Relaxed structures from a DFT study of Ba on Zr's site in HfZrO4 (Cmmm)

They can include metastable forms and reference structures, such as a clean host or a free molecule. Learned potentials proposed many of the starting structures, and made any amorphous part.

A periodic cell (BaHf12O48Zr11, charge -2), relaxed in r2SCAN with forces of up to 0.31 eV/Å left:
72
Lattice="6.855 -6.8707 0 -6.855 -6.8707 0 0 0 -9.7154" pbc="T T T"
Hf 3.397 -10.234 -9.714
O 2.148 -6.868 -9.699
O 0.016 -12.41 -8.096
Zr -0.019 -10.304 -8.095
O -3.553 -9.221 -8.095
O 3.469 -8.898 -8.094
O -0.062 -8.173 -8.094
Ba -3.095 -6.85 -8.098
Zr 3.533 -6.858 -8.095
O -0.072 -5.564 -8.096
O 3.461 -4.819 -8.097
O -3.567 -4.491 -8.095
Zr -0.022 -3.43 -8.095
O 0.006 -1.324 -8.096
O -1.363 -10.299 -6.475
O 1.31 -10.239 -6.472
Hf 3.397 -10.236 -6.475
Hf -6.814 -6.868 -6.457
O 2.148 -6.866 -6.492
O 1.31 -3.486 -6.476
Hf 3.397 -3.479 -6.476
O -1.365 -3.434 -6.474
Hf 0.089 -6.87 -6.438
O 4.8 -6.863 -6.444
O -4.867 -6.878 -6.239
O -1.838 -6.874 -6.024
O -3.452 -9.012 -4.869
O -3.453 -4.718 -4.878
Zr -0.018 -3.438 -4.85
O -0.06 -12.395 -4.84
Zr -0.017 -10.296 -4.85
O 3.421 -8.954 -4.81
O 0.159 -8.211 -4.817
Zr -3.434 -6.866 -4.835
Zr 3.441 -6.862 -4.844
O 0.157 -5.521 -4.823
O 3.42 -4.773 -4.82
O -0.066 -1.338 -4.835
O 1.331 -10.368 -3.238
Hf 3.404 -10.324 -3.238
O -1.364 -10.238 -3.237
O -4.804 -6.864 -3.238
O -2.039 -6.861 -3.238
Hf 0.015 -6.864 -3.236
O 2.115 -6.857 -3.239
O 4.783 -6.858 -3.238
Hf 6.849 -6.864 -3.238
O -1.364 -3.501 -3.238
O 1.328 -3.372 -3.238
Hf 3.403 -3.416 -3.239
O 3.42 -8.955 -1.665
O 0.165 -8.212 -1.66
O 3.419 -4.772 -1.656
O -0.06 -12.395 -1.636
Zr -0.017 -10.295 -1.626
O -3.456 -9.013 -1.61
Zr -3.435 -6.865 -1.641
Zr 3.44 -6.862 -1.633
O 0.154 -5.521 -1.649
O -3.452 -4.717 -1.596
Zr -0.018 -3.438 -1.625
O -0.067 -1.337 -1.641
O -1.836 -6.891 -0.452
O -4.868 -6.877 -0.238
O -1.363 -10.295 -0.001
O 1.31 -10.239 -0.002
Hf -6.815 -6.868 -0.018
Hf 0.09 -6.871 -0.035
O 4.798 -6.863 -0.032
O 1.309 -3.484 0
Hf 3.397 -3.477 -0.001
O -1.365 -3.433 -0.001

A periodic cell (BaHf12O48Zr11), relaxed in r2SCAN with forces of up to 0.29 eV/Å left:
72
Lattice="6.855 -6.8707 0 -6.855 -6.8707 0 0 0 -9.7154" pbc="T T T"
O -1.423 -10.255 -9.702
O 1.282 -10.19 -9.711
Hf 3.365 -10.149 -9.693
O -4.752 -7.44 -9.713
O 2.181 -6.799 -9.684
O -1.41 -3.432 -9.71
Hf -0.05 -0.077 -9.697
O -4.196 -8.577 -8.946
O 0.065 -12.441 -8.119
Zr -0.03 -10.322 -8.098
O 3.46 -8.805 -8.069
O -0.021 -8.186 -8.083
Zr 3.529 -6.758 -8.068
O -0.116 -5.608 -8.065
O 3.426 -4.57 -8.101
O -3.657 -4.437 -8.105
Zr -0.036 -3.472 -8.112
O -0.077 -1.361 -8.072
Ba -2.889 -6.679 -8.024
O -1.424 -10.237 -6.493
O 1.281 -10.235 -6.464
Hf 3.366 -10.205 -6.474
Hf -6.766 -6.894 -6.454
O 2.192 -6.79 -6.47
O 4.82 -6.771 -6.453
O -1.395 -3.479 -6.483
O 1.331 -3.42 -6.503
Hf 0.132 -6.921 -6.409
O -4.811 -6.952 -6.299
Hf 3.376 -3.576 -6.302
O -1.795 -6.988 -5.929
O -3.478 -9.025 -4.866
O -3.482 -4.732 -4.9
Zr -0.053 -3.457 -4.86
O -0.008 -12.414 -4.845
Zr -0.029 -10.312 -4.841
O 3.423 -8.97 -4.779
O 0.228 -8.24 -4.788
Zr -3.452 -6.863 -4.833
Zr 3.515 -6.933 -4.827
O 0.169 -5.529 -4.834
O 3.423 -4.791 -4.82
O -0.076 -1.338 -4.818
O 2.149 -6.822 -3.254
O -1.402 -3.551 -3.254
O 1.312 -10.401 -3.227
O -1.376 -10.297 -3.227
Hf -6.818 -6.873 -3.219
O -4.769 -6.881 -3.199
O -2.036 -6.866 -3.206
Hf 0.046 -6.873 -3.243
O 4.815 -6.794 -3.201
Hf -3.483 -3.512 -3.221
O 1.3 -3.396 -3.242
Hf 3.373 -3.396 -3.227
O -3.44 -8.992 -1.708
O 3.415 -8.947 -1.692
O 0.215 -8.229 -1.668
Zr -3.331 -6.864 -1.656
O 0.118 -5.562 -1.657
O 3.39 -4.744 -1.656
Zr -0.033 -10.299 -1.613
Zr 3.42 -6.873 -1.649
Zr -0.065 -3.486 -1.636
O -0.076 -1.357 -1.631
O 0.126 -12.449 -1.527
O -3.511 -4.752 -1.518
O -1.806 -6.98 -0.437
Hf 3.332 -3.458 -0.118
Hf 0.132 -6.9 -0.033
O 4.806 -6.822 -0.018
O 1.242 -3.664 -0.036

A periodic cell (BaHf12O48Zr11, charge +2), relaxed in r2SCAN with forces of up to 0.20 eV/Å left:
72
Lattice="6.855 -6.8707 0 -6.855 -6.8707 0 0 0 -9.7154" pbc="T T T"
O -1.336 -10.254 -9.69
O 1.357 -10.202 -9.681
O 2.149 -6.844 -9.684
Hf 6.692 -6.824 -9.695
Hf -3.435 -3.542 -9.659
O -1.332 -3.47 -9.713
O -4.75 -8.875 -9.159
O 0.08 -12.368 -8.128
Zr 0.056 -10.25 -8.074
O 3.483 -8.982 -8.064
O -0.113 -8.093 -8.058
Zr 3.45 -6.938 -8.055
O 0.058 -5.458 -8.087
O -3.425 -4.753 -8.084
O 3.381 -4.629 -8.136
O -0.171 -1.274 -8.07
Ba -2.931 -7.456 -7.988
Zr -0.187 -3.382 -7.997
Hf 0.062 -13.662 -6.452
O 1.315 -10.262 -6.458
O -1.434 -10.23 -6.534
O 2.171 -6.785 -6.457
O 4.785 -6.702 -6.472
Hf -3.473 -3.56 -6.48
O 1.373 -3.35 -6.533
Hf 0.099 -6.756 -6.398
O -1.358 -3.464 -6.394
O -4.819 -6.906 -6.327
Hf 3.397 -3.768 -6.294
O -1.857 -6.676 -6.018
O -3.412 -9.061 -4.966
O 3.45 -9.036 -4.857
O -0.023 -12.345 -4.818
Zr -0.061 -10.226 -4.844
O 0.122 -8.144 -4.832
Zr 3.533 -7.006 -4.829
Zr -3.482 -6.85 -4.839
O 0.233 -5.448 -4.772
O -3.535 -4.768 -4.806
Zr 0.087 -3.353 -4.846
O -0.08 -1.268 -4.842
O 3.401 -4.836 -4.706
O 1.324 -10.263 -3.253
Hf -3.437 -10.193 -3.253
O -1.372 -3.496 -3.291
Hf 0.023 -13.685 -3.219
Hf 3.374 -10.343 -3.231
O -1.341 -10.249 -3.205
O -4.773 -6.975 -3.186
O 2.138 -6.969 -3.25
O -2.021 -6.903 -3.209
O 4.797 -6.871 -3.197
Hf 0.077 -6.812 -3.224
O 1.338 -3.249 -3.188
O 3.41 -4.834 -1.77
Zr -3.292 -6.9 -1.693
Zr -0.168 -3.359 -1.712
Zr 0.073 -10.22 -1.628
O -3.287 -9.062 -1.577
O 3.493 -9.045 -1.594
O 0.136 -8.144 -1.602
Zr 3.394 -7.01 -1.649
O 0.218 -5.43 -1.617
O -3.549 -4.807 -1.597
O -0.192 -1.291 -1.604
O 0.125 -12.386 -1.547
O -1.888 -6.706 -0.314
Hf 3.591 -3.738 -0.214
O -4.919 -7.625 -0.126
Hf 0.092 -6.768 -0.003
O 4.729 -6.681 -0.003
O 1.422 -3.208 -0.021

A periodic cell (BaHf12O48Zr11, charge -1, atomic moments summing to 0.9 μB), relaxed in r2SCAN with forces of up to 0.31 eV/Å left:
72
Lattice="6.855 -6.8707 0 -6.855 -6.8707 0 0 0 -9.7154" pbc="T T T"
O 0.048 -12.424 -8.099
Zr 0.005 -10.305 -8.098
O -3.416 -9.223 -8.099
O 3.428 -8.945 -8.099
O -0.032 -8.19 -8.098
Ba -3.464 -6.872 -8.099
Zr 3.419 -6.871 -8.099
O -0.033 -5.55 -8.099
O 3.43 -4.797 -8.099
O -3.412 -4.52 -8.099
Zr 0.005 -3.434 -8.098
O 0.051 -1.315 -8.098
O -1.341 -10.335 -6.478
O 1.352 -10.284 -6.478
Hf 0.019 -6.869 -6.454
O 2.107 -6.869 -6.474
O 4.746 -6.871 -6.479
Hf 6.828 -6.869 -6.452
O 1.352 -3.46 -6.478
O -1.34 -3.405 -6.478
Hf 3.433 -10.231 -6.423
Hf 3.433 -3.512 -6.423
O -1.925 -6.87 -6.156
O -4.94 -6.867 -6.129
Zr 0.006 -10.306 -4.855
O -3.421 -9.016 -4.88
O -3.419 -4.725 -4.879
Zr 0.006 -3.434 -4.855
O -0.115 -12.397 -4.833
O 3.428 -8.963 -4.811
O 0.11 -8.213 -4.836
Zr -3.421 -6.871 -4.831
Zr 3.43 -6.871 -4.844
O 0.109 -5.527 -4.835
O 3.429 -4.778 -4.81
O -0.113 -1.342 -4.833
O 1.355 -10.371 -3.24
Hf -3.422 -10.272 -3.242
O -1.345 -10.239 -3.242
O -4.804 -6.87 -3.241
O -2.043 -6.871 -3.242
Hf 0.015 -6.87 -3.241
O 2.099 -6.871 -3.24
O 4.759 -6.872 -3.242
Hf 6.849 -6.87 -3.242
Hf -3.422 -3.468 -3.241
O -1.345 -3.499 -3.242
O 1.355 -3.369 -3.24
O 3.433 -8.963 -1.672
Zr -3.422 -6.871 -1.652
O 3.434 -4.778 -1.673
O -0.115 -12.398 -1.649
Zr 0.002 -10.307 -1.627
O -3.422 -9.017 -1.603
O 0.11 -8.213 -1.647
Zr 3.431 -6.871 -1.638
O 0.109 -5.527 -1.647
O -3.42 -4.724 -1.604
Zr 0.003 -3.433 -1.627
O -0.113 -1.342 -1.649
O -4.939 -6.869 -0.354
O -1.925 -6.871 -0.326
Hf 3.432 -10.23 -0.059
Hf 3.432 -3.512 -0.059
O -1.34 -10.335 -0.003
O 1.351 -10.283 -0.005
Hf 0.019 -6.87 -0.027
O 2.106 -6.869 -0.009
O 4.746 -6.872 -0.002
Hf 6.828 -6.87 -0.029
O 1.351 -3.46 -0.005
O -1.34 -3.404 -0.003

A periodic cell (BaHf12O48Zr11, charge +1, atomic moments summing to 0.9 μB), relaxed in r2SCAN with forces of up to 0.56 eV/Å left:
72
Lattice="6.855 -6.8707 0 -6.855 -6.8707 0 0 0 -9.7154" pbc="T T T"
O -1.407 -10.218 -9.678
O 1.325 -10.225 -9.687
O 2.155 -6.802 -9.677
Hf 6.715 -6.837 -9.689
Hf -3.44 -3.488 -9.665
O -4.675 -8.75 -9.073
O 0.052 -12.372 -8.124
Zr 0.014 -10.246 -8.083
O 3.441 -8.953 -8.063
O -0.097 -8.096 -8.069
Zr 3.484 -6.906 -8.056
O -0.014 -5.497 -8.065
O -3.435 -4.722 -8.103
O 3.433 -4.636 -8.116
Zr -0.036 -3.366 -8.086
O -0.176 -1.271 -8.057
Ba -2.885 -7.314 -7.983
O 1.324 -10.276 -6.479
O -1.419 -10.231 -6.506
Hf -6.788 -6.803 -6.452
O 2.183 -6.772 -6.458
O 4.793 -6.718 -6.457
Hf -3.437 -3.536 -6.496
O -1.333 -3.466 -6.468
O 1.39 -3.373 -6.519
Hf 0.116 -6.764 -6.402
O -4.819 -6.899 -6.323
Hf 3.414 -3.743 -6.283
O -1.827 -6.695 -5.956
O -3.418 -9.047 -4.957
O 3.457 -9.025 -4.859
Zr 0.016 -3.383 -4.861
O -0.02 -12.364 -4.809
Zr -0.014 -10.247 -4.848
O 0.151 -8.175 -4.848
Zr 3.529 -6.996 -4.824
Zr -3.479 -6.848 -4.839
O 0.234 -5.465 -4.774
O -3.527 -4.755 -4.818
O -0.074 -1.281 -4.84
O 3.428 -4.836 -4.71
Hf -3.445 -10.196 -3.251
O 2.137 -6.955 -3.256
O -1.383 -3.5 -3.282
Hf 0.024 -13.71 -3.215
O 1.318 -10.278 -3.225
Hf 3.379 -10.33 -3.226
O -1.346 -10.233 -3.225
O -4.774 -6.929 -3.189
O -2.035 -6.922 -3.207
Hf 0.056 -6.856 -3.241
O 4.803 -6.885 -3.185
O 1.339 -3.279 -3.226
Zr -3.308 -6.875 -1.679
O 0.161 -5.493 -1.685
O 3.428 -4.795 -1.742
Zr -0.1 -3.406 -1.685
Zr 0.001 -10.232 -1.608
O -3.358 -9.018 -1.611
O 3.456 -9.011 -1.606
O 0.146 -8.162 -1.599
Zr 3.387 -6.965 -1.647
O -3.544 -4.783 -1.59
O -0.081 -1.311 -1.587
O 0.086 -12.393 -1.549
O -1.865 -6.706 -0.356
Hf 3.423 -3.641 -0.181
O 1.305 -3.694 -0.074
O -4.858 -7.512 -0.035
Hf 0.102 -6.757 -0.018
O 4.747 -6.774 -0.015
O -1.354 -3.417 -0.004

A periodic cell (BaHf12O48Zr11, charge +2), relaxed in HSE06 with forces of up to 0.16 eV/Å left:
72
Lattice="6.855 -6.8707 0 -6.855 -6.8707 0 0 0 -9.7154" pbc="T T T"
O -1.32 -10.265 -9.692
O 1.348 -10.211 -9.68
O 2.155 -6.851 -9.69
Hf 6.689 -6.824 -9.696
Hf -3.429 -3.539 -9.664
O -1.308 -3.464 -9.709
O -4.74 -8.862 -9.176
O 0.077 -12.361 -8.127
Zr 0.053 -10.25 -8.073
O 3.477 -8.976 -8.064
O -0.128 -8.099 -8.058
Zr 3.443 -6.942 -8.055
O 0.065 -5.451 -8.089
O -3.42 -4.75 -8.083
O 3.373 -4.646 -8.137
O -0.156 -1.283 -8.07
Ba -2.962 -7.386 -7.996
Zr -0.177 -3.382 -7.989
Hf 0.058 -13.66 -6.452
O 1.305 -10.26 -6.461
O -1.419 -10.244 -6.529
O 2.176 -6.796 -6.458
O 4.767 -6.718 -6.471
Hf -3.474 -3.553 -6.473
O 1.363 -3.352 -6.524
Hf 0.092 -6.759 -6.398
O -1.345 -3.459 -6.399
O -4.814 -6.901 -6.309
Hf 3.401 -3.77 -6.3
O -1.872 -6.688 -6.018
O -3.411 -9.06 -4.968
O 3.452 -9.027 -4.853
O -0.03 -12.338 -4.819
Zr -0.059 -10.225 -4.843
O 0.118 -8.154 -4.83
Zr 3.527 -7.005 -4.829
Zr -3.479 -6.852 -4.838
O 0.225 -5.44 -4.776
O -3.527 -4.775 -4.805
Zr 0.082 -3.352 -4.843
O -0.076 -1.276 -4.842
O 3.403 -4.843 -4.71
O 1.316 -10.267 -3.251
Hf -3.432 -10.192 -3.253
O -1.357 -3.488 -3.282
Hf 0.02 -13.682 -3.219
Hf 3.376 -10.341 -3.231
O -1.326 -10.25 -3.208
O -4.761 -6.975 -3.183
O 2.146 -6.971 -3.244
O -2.036 -6.91 -3.209
O 4.782 -6.881 -3.204
Hf 0.074 -6.811 -3.225
O 1.331 -3.254 -3.191
O 3.414 -4.844 -1.77
Zr 3.398 -7.01 -1.651
Zr -3.288 -6.909 -1.692
Zr -0.16 -3.354 -1.716
O 0.111 -12.377 -1.553
Zr 0.075 -10.22 -1.628
O -3.281 -9.061 -1.575
O 3.494 -9.038 -1.594
O 0.129 -8.153 -1.604
O 0.212 -5.421 -1.615
O -3.542 -4.816 -1.595
O -0.192 -1.294 -1.61
O -1.901 -6.712 -0.318
Hf 3.604 -3.748 -0.21
O -4.919 -7.652 -0.127
Hf 0.086 -6.772 -0.007
O 4.718 -6.694 0
O 1.441 -3.133 -0.012

A periodic cell (BaHf12O48Zr11, charge +1, net moment 1 μB), relaxed in HSE06 with forces of up to 0.14 eV/Å left:
72
Lattice="6.855 -6.8707 0 -6.855 -6.8707 0 0 0 -9.7154" pbc="T T T"
O -1.409 -10.217 -9.681
O 1.302 -10.232 -9.682
O 2.166 -6.815 -9.679
Hf 6.693 -6.841 -9.691
Hf -3.452 -3.474 -9.669
O -4.632 -8.616 -9.112
O 0.043 -12.377 -8.121
Zr -0.013 -10.263 -8.084
O 3.441 -8.939 -8.063
O -0.106 -8.117 -8.065
Zr 3.476 -6.902 -8.055
O -0.027 -5.511 -8.068
O -3.435 -4.707 -8.1
O 3.431 -4.645 -8.119
Zr -0.063 -3.402 -8.088
O -0.149 -1.293 -8.07
Ba -2.87 -7.212 -7.983
O 1.303 -10.28 -6.485
O -1.416 -10.235 -6.499
Hf -6.78 -6.823 -6.453
O 2.196 -6.777 -6.456
O 4.787 -6.742 -6.459
Hf -3.45 -3.52 -6.488
O -1.33 -3.464 -6.456
O 1.37 -3.38 -6.522
Hf 0.124 -6.786 -6.398
O -4.799 -6.896 -6.323
Hf 3.401 -3.746 -6.295
O -1.829 -6.719 -5.944
O -3.426 -9.045 -4.958
O 3.45 -9.014 -4.851
O -0.024 -12.367 -4.816
Zr -0.01 -10.259 -4.843
O 0.163 -8.192 -4.844
Zr 3.532 -6.993 -4.823
Zr -3.481 -6.851 -4.835
O 0.236 -5.464 -4.781
O -3.517 -4.76 -4.818
Zr 0.012 -3.388 -4.85
O -0.065 -1.296 -4.837
O 3.427 -4.84 -4.721
Hf -3.441 -10.194 -3.251
O 2.151 -6.943 -3.254
O -1.36 -3.497 -3.26
O 1.307 -10.298 -3.22
Hf 3.388 -10.33 -3.223
O -1.336 -10.245 -3.228
O -4.761 -6.925 -3.191
O -2.037 -6.912 -3.222
Hf 0.062 -6.854 -3.241
O 4.792 -6.885 -3.188
Hf -6.827 -6.844 -3.211
O 1.33 -3.294 -3.226
Zr 3.389 -6.962 -1.65
Zr -3.284 -6.868 -1.702
O 0.164 -5.498 -1.675
O 3.416 -4.799 -1.728
Zr -0.064 -3.419 -1.651
O 0.074 -12.39 -1.552
Zr -0.004 -10.24 -1.607
O -3.361 -9.007 -1.62
O 3.447 -8.999 -1.606
O 0.148 -8.18 -1.608
O -3.539 -4.789 -1.585
O -0.074 -1.317 -1.584
O -1.868 -6.738 -0.365
Hf 3.395 -3.635 -0.179
O -4.832 -7.484 -0.065
Hf 0.111 -6.788 -0.019
O 4.728 -6.777 -0.011
O 1.298 -3.6 -0.041
O -1.353 -3.432 -0.008

A periodic cell (BaHf12O48Zr11), relaxed in HSE06 with forces of up to 0.40 eV/Å left:
72
Lattice="6.855 -6.8707 0 -6.855 -6.8707 0 0 0 -9.7154" pbc="T T T"
O -1.409 -10.258 -9.701
O 1.271 -10.195 -9.709
Hf 3.368 -10.152 -9.696
O -4.732 -7.435 -9.708
O 2.19 -6.806 -9.685
O -1.395 -3.434 -9.711
Hf -0.052 -0.074 -9.697
O -4.198 -8.553 -8.952
O 0.061 -12.432 -8.117
Zr -0.031 -10.323 -8.098
O 3.462 -8.808 -8.069
O -0.032 -8.193 -8.086
Zr 3.527 -6.775 -8.067
O -0.12 -5.599 -8.068
O 3.43 -4.589 -8.102
O -3.651 -4.447 -8.106
Zr -0.038 -3.47 -8.11
O -0.077 -1.366 -8.073
Ba -2.895 -6.673 -8.025
O -1.414 -10.242 -6.495
O 1.27 -10.242 -6.466
Hf 3.37 -10.209 -6.472
Hf -6.76 -6.893 -6.453
O 2.198 -6.798 -6.473
O 4.807 -6.779 -6.454
O -1.379 -3.48 -6.48
O 1.322 -3.421 -6.503
Hf 0.127 -6.919 -6.414
O -4.798 -6.946 -6.29
Hf 3.378 -3.586 -6.308
O -1.812 -6.978 -5.936
O -3.475 -9.025 -4.869
O -3.48 -4.737 -4.896
Zr -0.051 -3.455 -4.858
O -0.012 -12.407 -4.844
Zr -0.029 -10.312 -4.842
O 3.425 -8.963 -4.78
O 0.222 -8.245 -4.793
Zr -3.453 -6.865 -4.828
Zr 3.51 -6.934 -4.828
O 0.167 -5.52 -4.838
O 3.423 -4.797 -4.824
O -0.077 -1.344 -4.818
O 2.159 -6.825 -3.25
O -1.387 -3.547 -3.251
O 1.299 -10.397 -3.227
O -1.364 -10.294 -3.227
Hf -6.819 -6.871 -3.217
O -4.76 -6.88 -3.199
O -2.047 -6.861 -3.207
Hf 0.041 -6.871 -3.244
O 4.8 -6.8 -3.204
Hf -3.483 -3.513 -3.22
O 1.29 -3.395 -3.241
Hf 3.374 -3.397 -3.226
O -3.433 -8.987 -1.706
O 3.415 -8.94 -1.69
O 0.207 -8.234 -1.667
Zr -3.326 -6.866 -1.666
O 0.119 -5.553 -1.656
O 3.391 -4.75 -1.651
Zr -0.031 -10.298 -1.612
Zr 3.422 -6.873 -1.649
Zr -0.06 -3.484 -1.632
O -0.072 -1.362 -1.627
O 0.113 -12.439 -1.53
O -3.509 -4.76 -1.52
O -1.818 -6.966 -0.435
Hf 3.337 -3.46 -0.112
Hf 0.132 -6.899 -0.031
O 4.796 -6.823 -0.015
O 1.236 -3.648 -0.032

A periodic cell (BaHf12O48Zr11, charge -1, net moment 1 μB), relaxed in HSE06:
72
Lattice="6.855 -6.8707 0 -6.855 -6.8707 0 0 0 -9.7154" pbc="T T T"
O 0.047 -12.415 -8.099
Zr 0.005 -10.305 -8.099
O -3.419 -9.191 -8.099
O 3.429 -8.944 -8.099
O -0.032 -8.198 -8.099
Ba -3.453 -6.872 -8.098
Zr 3.421 -6.871 -8.099
O -0.032 -5.543 -8.099
O 3.43 -4.797 -8.099
O -3.418 -4.552 -8.099
Zr 0.005 -3.435 -8.099
O 0.05 -1.325 -8.099
O -1.33 -10.328 -6.48
O 1.339 -10.288 -6.478
Hf 0.017 -6.87 -6.455
O 2.118 -6.87 -6.475
O 4.737 -6.871 -6.479
Hf 6.833 -6.87 -6.454
O 1.339 -3.454 -6.478
O -1.33 -3.411 -6.48
Hf 3.432 -10.226 -6.426
Hf 3.432 -3.517 -6.425
O -1.937 -6.87 -6.153
O -4.924 -6.868 -6.13
Zr 0.004 -10.306 -4.855
O -3.422 -9.014 -4.881
O -3.421 -4.726 -4.88
Zr 0.004 -3.434 -4.855
O -0.112 -12.391 -4.835
O 3.429 -8.959 -4.816
O 0.11 -8.22 -4.837
Zr -3.422 -6.87 -4.826
Zr 3.431 -6.871 -4.843
O 0.109 -5.52 -4.837
O 3.43 -4.782 -4.815
O -0.111 -1.35 -4.835
O 1.342 -10.371 -3.241
Hf -3.423 -10.267 -3.241
O -1.335 -10.24 -3.241
O -4.793 -6.87 -3.241
O -2.054 -6.871 -3.241
Hf 0.012 -6.87 -3.241
O 2.112 -6.87 -3.241
O 4.747 -6.871 -3.242
Hf 6.853 -6.87 -3.241
Hf -3.423 -3.473 -3.241
O -1.335 -3.499 -3.241
O 1.342 -3.37 -3.241
O 3.431 -8.959 -1.666
Zr -3.422 -6.87 -1.656
O 3.432 -4.782 -1.667
O -0.113 -12.391 -1.647
Zr 0.003 -10.306 -1.627
O -3.422 -9.014 -1.602
O 0.109 -8.22 -1.646
Zr 3.431 -6.871 -1.639
O 0.108 -5.521 -1.646
O -3.421 -4.726 -1.602
Zr 0.002 -3.434 -1.627
O -0.112 -1.35 -1.647
O -4.924 -6.869 -0.352
O -1.937 -6.87 -0.33
Hf 3.431 -10.226 -0.056
Hf 3.431 -3.516 -0.057
O -1.33 -10.328 -0.002
O 1.339 -10.287 -0.004
Hf 0.017 -6.87 -0.027
O 2.119 -6.87 -0.008
O 4.737 -6.871 -0.003
Hf 6.833 -6.87 -0.029
O 1.339 -3.455 -0.005
O -1.33 -3.411 -0.002

A periodic cell (BaHf12O48Zr11, charge -2), relaxed in HSE06:
72
Lattice="6.855 -6.8707 0 -6.855 -6.8707 0 0 0 -9.7154" pbc="T T T"
O 2.157 -6.868 -9.701
O 0.014 -12.401 -8.096
Zr -0.02 -10.304 -8.095
O -3.552 -9.213 -8.095
O 3.469 -8.893 -8.095
O -0.07 -8.177 -8.094
Ba -3.097 -6.852 -8.096
Zr 3.534 -6.86 -8.096
O -0.078 -5.558 -8.096
O 3.462 -4.828 -8.096
O -3.566 -4.503 -8.096
Zr -0.021 -3.429 -8.096
O 0.008 -1.332 -8.095
O -1.351 -10.297 -6.476
O 1.299 -10.241 -6.474
Hf 3.397 -10.237 -6.476
Hf -6.808 -6.868 -6.459
O 2.157 -6.866 -6.49
O 1.299 -3.484 -6.476
Hf 3.398 -3.482 -6.477
O -1.353 -3.436 -6.475
Hf 0.088 -6.869 -6.438
O 4.789 -6.863 -6.444
O -4.853 -6.873 -6.236
O -1.852 -6.874 -6.022
Zr -0.017 -10.294 -4.851
O -3.453 -9.008 -4.87
O -3.453 -4.722 -4.877
Zr -0.017 -3.438 -4.852
O -0.06 -12.388 -4.841
O 3.421 -8.948 -4.812
O 0.157 -8.218 -4.819
Zr -3.436 -6.866 -4.827
Zr 3.44 -6.863 -4.842
O 0.155 -5.514 -4.824
O 3.421 -4.781 -4.819
O -0.064 -1.344 -4.838
Hf -0.003 -13.736 -3.237
O 1.318 -10.366 -3.238
Hf 3.404 -10.323 -3.238
O -1.35 -10.238 -3.237
O -4.794 -6.864 -3.237
O -2.053 -6.861 -3.238
Hf 0.005 -6.864 -3.237
O 2.124 -6.859 -3.238
O 4.774 -6.86 -3.238
O -1.35 -3.499 -3.238
O 1.317 -3.372 -3.238
Hf 3.404 -3.414 -3.238
O 3.421 -8.948 -1.664
O 0.161 -8.218 -1.658
O 0.153 -5.514 -1.65
O 3.421 -4.781 -1.657
O -0.059 -12.388 -1.635
Zr -0.016 -10.294 -1.624
O -3.455 -9.008 -1.607
Zr -3.436 -6.865 -1.648
Zr 3.44 -6.863 -1.633
O -3.451 -4.722 -1.598
Zr -0.017 -3.438 -1.624
O -0.064 -1.344 -1.638
O -1.851 -6.883 -0.454
O -4.853 -6.873 -0.24
O -1.351 -10.295 -0.001
O 1.299 -10.241 -0.001
Hf 3.397 -10.236 0.001
Hf -6.808 -6.867 -0.016
Hf 0.088 -6.87 -0.036
O 4.79 -6.864 -0.032
O 1.299 -3.483 0.001
Hf 3.399 -3.48 0.001
O -1.353 -3.435 -0.001

A periodic cell (BaHf12O48Zr11, charge -1, net moment 1 μB), relaxed in HSE06 with forces of up to 0.26 eV/Å left:
72
Lattice="6.855 -6.8707 0 -6.855 -6.8707 0 0 0 -9.7154" pbc="T T T"
O 2.16 -6.867 -9.684
O 1.279 -3.492 -9.711
Hf 3.382 -3.47 -9.713
O -0.004 -12.398 -8.092
Zr -0.036 -10.298 -8.11
O -3.545 -9.185 -8.101
O 3.462 -8.895 -8.113
O -0.048 -8.168 -8.108
Zr 3.619 -6.861 -8.127
O -0.129 -5.567 -8.09
O 3.436 -4.829 -8.097
O -3.599 -4.518 -8.103
Zr -0.051 -3.41 -8.109
O -0.017 -1.324 -8.103
Ba -2.971 -6.83 -7.999
O -1.377 -10.309 -6.493
O 1.27 -10.224 -6.465
Hf 3.365 -10.224 -6.495
Hf -6.788 -6.877 -6.472
O 2.208 -6.9 -6.503
Hf 0.236 -6.832 -6.5
O 1.273 -3.49 -6.493
Hf 3.368 -3.475 -6.488
O -1.379 -3.436 -6.488
O 4.816 -6.868 -6.447
O -4.831 -6.874 -6.244
O -1.742 -7.199 -5.911
Zr -0.07 -10.354 -4.868
O -3.509 -9.015 -4.856
O 0.041 -8.182 -4.873
O 0.117 -5.515 -4.876
O -3.425 -4.768 -4.915
Zr -0.045 -3.427 -4.864
O -0.064 -12.402 -4.84
O 3.42 -8.959 -4.82
Zr 3.479 -6.87 -4.84
O 3.42 -4.791 -4.835
O -0.059 -1.342 -4.84
Zr -3.534 -6.892 -4.741
O 1.296 -10.336 -3.284
Hf 3.389 -10.34 -3.253
O 2.098 -6.871 -3.28
O 1.291 -3.4 -3.251
O -1.373 -10.248 -3.244
O -4.814 -6.881 -3.206
O 4.765 -6.868 -3.218
Hf 6.817 -6.879 -3.225
O -2.082 -6.836 -3.225
Hf -0.031 -6.81 -3.246
O -1.365 -3.498 -3.24
Hf 3.375 -3.44 -3.236
O 3.398 -8.961 -1.684
O 0.142 -8.2 -1.684
O 0.143 -5.515 -1.655
O 3.392 -4.791 -1.653
O -0.017 -12.386 -1.641
Zr -0.022 -10.283 -1.641
O -3.482 -9.012 -1.616
Zr -3.446 -6.877 -1.587
Zr 3.389 -6.875 -1.637
O -3.49 -4.734 -1.613
Zr -0.025 -3.429 -1.627
O -0.026 -1.337 -1.625
O -1.864 -6.882 -0.414
O -4.795 -6.866 -0.122
Hf 0.101 -6.885 -0.062
O 4.807 -6.863 -0.073
O -1.362 -10.291 -0.019
Hf 3.375 -10.254 -0.014
O 1.279 -10.23 -0.014
Hf -6.77 -6.844 -0.017
O -1.372 -3.444 -0.017
